Computed values

| Crystal | Space group | System | Functional | Remark | Average volume per atom [Å^3/atom] | experimental value |
|---|---|---|---|---|---|---|
| HfTiS4 (hafnium titanium sulfide) | P-3m1, trigonal | - | rVV10 | - | 21 | - |
| intermetallic HfPd2In | P4/mmm, tetragonal | uniaxial [100] strain of +1.5% | DFT (r2SCAN) | - | 18 | - |
| intermetallic BaCuZn2 | Cmcm, orthorhombic | +3% (100) biaxial strain | DFT-PBEsol | - | 22 | - |
| monoclinic hafnium oxide | - | -1.5% (001) biaxial strain | PET-OMAD-S (machine-learned potential) | - | 11 | unstrained HfO2 (P21/c): volume = 11.53 Å³/atom (diffraction) |
| intermetallic Mo6Al7 | R-3m, rhombohedral | - | PET-OMAD-S (machine-learned potential) | - | 15 | - |
| alpha-cristobalite silica | P4_12_12, tetragonal | - | PET-OMat-S (machine-learned potential) | - | 15 | volume = 14.27 Å³/atom (296 K, diffraction) |
| Pd6AuPt | P4/mmm | - | PET-MAD-S 1.6 (machine-learned potential) | - | 15 | - |
| SrSnSb2O8 | C2/m, monoclinic | - | DFT-PBEsol | - | 15 | - |
| YAuAg | I4mm | - | DFT-PBEsol | - | 20 | - |
| Ni2GeO4 | Fd-3m | +1.5% uniaxial strain along [110] | MACE-MPA-0 (machine-learned potential) | - | 10 | - |
| Zr2Co2Ni | Immm | -1.6% biaxial strain in the (001) plane | EAM (force field) | - | 15 | - |
| Ge3SeTe2 | Pmmn, orthorhombic | - | DFT-PBEsol | - | 24 | - |
| BaNbS3 (barium niobium sulfide) | Pm-3m, cubic | - | PET-MAD-S 1.6 (machine-learned potential) | - | 23 | - |
| Sc8Te3Se9 | C2, monoclinic | +1.5% (010) biaxial strain | DFT (r2SCAN) | - | 26 | - |
| NbZrB2 (niobium zirconium boride) | Amm2, orthorhombic | - | DFT-PBEsol | - | 12 | - |
| YNiAl3 | Pnma | -0.75% uniaxial strain along [010] | DFT (r2SCAN) | - | 17 | - |
| AgCuHgGeTe4 | I-4, tetragonal | - | optPBE-vdW | - | 32 | - |
| Al4CO4 (aluminum tetraoxycarbide) | Cmc2_1, orthorhombic | -1% (001) biaxial strain | hybrid DFT (HSE06) | - | 12 | unstrained Al4CO4 (Cmc21): volume = 12.46 Å³/atom (diffraction) |
| CsUO3Br | P2_1/m, monoclinic | - | DFT-PBEsol | - | 24 | - |
| Ge3Si | P2_1/m, monoclinic | +2% (001) biaxial strain | GFN1-xTB (tight binding) | - | 24 | - |
| K2TeCl4I2 | I4/m, tetragonal | - | hybrid DFT (HSE06) | - | 36 | - |
| AgCuIn2Te4 | I-4 | - | PET-OMat-S+D3(BJ) (machine-learned potential) | - | 32 | - |
| TaTi2SiC4 | P3m1, trigonal | - | DFT (r2SCAN) | - | 13 | - |
| InGa4N2As3 | R3m, rhombohedral | uniaxial [11-20] strain of +1.2% | N12 | - | 19 | - |
| MnFe3Te4 (manganese iron telluride) | P-42m, tetragonal | - | DFT-PBEsol | - | 23 | - |
| MgHg3SeTe3 | R3m | - | DFT (LDA) | - | 32 | - |
| ZrNbCN | Pmma, orthorhombic | +0.5% (001) biaxial strain | SevenNet-0 (machine-learned potential) | - | 12 | - |
| C20H16Br2 | P-1, triclinic | P = 1.5 GPa | r2SCAN+D3(BJ) | - | 9 | C20H16Br2 (P-1) at ambient pressure: volume = 10.60 Å³/atom (133 K, diffraction) |
| Y2TaN3O | Immm, orthorhombic | P = 5 GPa | r2SCAN+D3(BJ) | - | 13 | - |
| Ti2Co6B (titanium cobalt boride) | Fm-3m, cubic | - | DFT-PBEsol | - | 11 | - |
| CaTiO3 (calcium titanate) | P4mm, tetragonal | - | PET-OMat-S (machine-learned potential) | doubtful: it relaxed to a cell whose proportions differ from the given one's by over 8% | 13 | CaTiO3 (Pnma): volume = 11.17 Å³/atom (298 K, diffraction) |
| AuInSe2 (gold indium selenide) | R-3m, rhombohedral | - | DFT (r2SCAN) | - | 28 | - |